Calculated properties

Cr3Si-type triniobium aluminide (211) by DFT-r2SCAN → work function φ 3.91 eV
SrBiSe2F (space group P21/m) by DFT-HSE06 → calculated electronic band gap 0.98 eV
Hf3SnO8 (space group P2, monoclinic), temperature: 300, grain: 20, mass of: Hf, mass: 47.9 by Boltzmann equation in r2SCAN, with Hf's mass set to 47.9 → relative coherence contribution to the lattice thermal conductivity at 300 K (BTE, r2SCAN, one element's mass changed) 3.49 %, 4-phonon to total scattering rate ratio τ_4ph⁻¹/τ_tot⁻¹ for heat-carrying modes with one element's mass rescaled (phonon BTE, r2SCAN, 300 K) 2.5 %, mean free path Λ_50 at which the normalized cumulative κ_lat reaches 0.5 (r²SCAN BTE, one element's mass modified, T = 300 K) 48.1 nm, κ_ph,a (300 K, r2SCAN BTE, modified mass for one atomic species) 13.44 W/mK, κ_l,b (300 K, BTE, r2SCAN, mass substitution on one element) 9.87 W/mK, r²SCAN Boltzmann transport lattice thermal conductivity κ_lat along c at 300 K with an artificial mass for one element 13.20 W/mK
Y2CF2 (space group P-3m1, trigonal) by DFT-r2SCAN → incompressibility 124 GPa
AgGaSnS4 (space group I-4) by Boltzmann equation in r2SCAN → coherence fraction κ_C/(κ_P + κ_C) at 300 K from r2SCAN BTE calculations 2.63 %, ratio of maximum to minimum directional lattice thermal conductivity at 300 K from the Boltzmann transport equation with the r2SCAN functional 1.06, smallest eigenvalue of the κ_L tensor at 300 K (r2SCAN-BTE) 2.49 W/mK, r2SCAN BTE mode-averaged phonon linewidth normalized by frequency at 300 K 1.65 %, average lattice thermal conductivity at 300 K from the Boltzmann transport equation with r2SCAN 2.53 W/mK, mean phonon thermal conductivity κ_ph at 300 K and 20 nm grain size calculated with the r2SCAN functional 0.92 W/mK
Ba2ZnO3 (space group C2/c, monoclinic) by HSE06, on the structure from r2SCAN, of the electrons alone, at long wavelengths → HSE06-calculated refractive-index anisotropy Δn 0.040, HSE06 refractive index 1.946
Pb3O2Se (110) (space group Cmcm, orthorhombic) by r2SCAN+rVV10 → ionization energy 4.34 eV
Mg3Mn2Co7 (space group R-3m, rhombohedral) by DFT-r2SCAN → V/N 13.6 Å³/atom
Ti4O5 (space group I4/m, tetragonal) by r2SCAN+U → site magnetic moment (max.) 0.88 Bohr magnetons, μ_0M_s 0.00 T, magnetic energy difference ΔE = E_other − E_FM (lowest-energy other order) -221 meV per magnetic atom
Hf4NbN5 (space group I4/m, tetragonal) by DFT-r2SCAN → ΔH_f -1.75 eV/atom
Cs2MnSnTe4 (space group Fddd, orthorhombic) by PBEsol+U, on the structure from r2SCAN+rVV10, of the electrons alone, at long wavelengths → Δn 0.390, refractive index 2.597
elpasolite Cs2KInF6 (space group Fm-3m, cubic) by DFT-r2SCAN → ΔH_f -3.02 eV/atom
Lu4Hf3O12 (space group P-1, triclinic) by DD-r2SCANH with spin-orbit coupling → bandgap difference (lowest direct − fundamental, DD-r2SCANH) 0.00 eV
CrGeO4 (space group C2/m) by r2SCAN+U, at 300 K with vibrations → mean atomic volume at T = 300 K including lattice vibrations from r2SCAN with a Hubbard U correction 9.55 Å³/atom
Ag2Mo2O7 (space group P-1) by DFT-HSE06 → calculated smallest direct gap 3.06 eV; vs lab value: smallest direct gap = 2.71 eV (diffuse reflectance)
ScAuAl2 (space group Cmcm) by DFT-r2SCAN → degree of current spin polarization (negative when minority-spin dominated) 0.00 %, ω_p,min over all directions 3.35 eV, maximum plasma frequency over all directions 3.88 eV, resistivity–MFP product 21.8 10⁻¹⁶ Ω m², (ρλ)_min (best transport axis) 18.0 10⁻¹⁶ Ω m², worst-axis ρλ product 28.0 10⁻¹⁶ Ω m²